Computed values

crystal & symmetry & case & theory & remark & result & measured \\
\hline
trigonal MgMn4O5 & P3m1 & - & PBE+U & - & formation energy -2.1 eV/atom & - \\
monoclinic ordered MgS0.75Te0.25 & Pm & +1.5% [010] uniaxial strain & r2SCAN meta-GGA & - & electron effective mass 0.26 m_e & - \\
tetragonal ordered Sn0.1Si0.4Ge0.5 & I-4 & +1% [100] uniaxial strain & PET-OMat-S (machine-learned potential) & - & volume 23 Å³/atom & - \\
monoclinic ordered Zr0.5Ti0.5Si0.5Ge0.5 & Pm & (001)-plane biaxial strain: -0.75% & PET-OMAD-S (machine-learned potential) & - & volume 16 Å³/atom & - \\
tetragonal TaNb4VN6 & P4/mmm & at p = 2.5 GPa & WC & - & magnetic moment 0.1 μB/atom & - \\
monoclinic Ti5Nb2N7 & C2/m & C2/m chemical order, 48% hetero-pairs & DFT (PBE) & - & lattice constant a 10.10 Å; lattice constant b 3.036 Å; lattice constant c 9.124 Å; density 6.241 g/cm³; mean distance to the nearest neighbour 2.119 Å; β of the conventional cell 95.70 ° & - \\
monoclinic ZrBr4 & P2/c & - & r2SCAN+D3(BJ) & doubtful & hole mass (harmonic mean over directions) 1.275 m_e & - \\
hexagonal ordered W0.5Mo0.5Se2 & P-6m2 & -1.5% [0001] uniaxial strain & PBE+D3(BJ) & - & volume 20 Å³/atom & - \\
InBNP & P-6m2 & - & PBE+D2 & - & volume 16 Å³/atom & - \\
hexagonal WP2 & P6_3/mmc & - & RPBE & - & volume 17 Å³/atom & WP2 (Cmc21): volume 14.64 Å³/atom (diffraction) \\
TiSSe & - & free-standing 2D crystal, in the ZrSSe lattice & r2SCAN meta-GGA & - & mean distance to the nearest neighbour 2.480 Å; height between the outermost atoms 2.875 Å; mean distance from the Ti site to its 6 nearest neighbours 2.554 Å & - \\
TlGaS2 & - & free-standing 2D crystal, +2% in-plane biaxial strain & PET-MAD-S 1.6 (machine-learned potential) & - & lowest optical phonon at the zone centre (negative if imaginary) 46.75 cm⁻¹ & - \\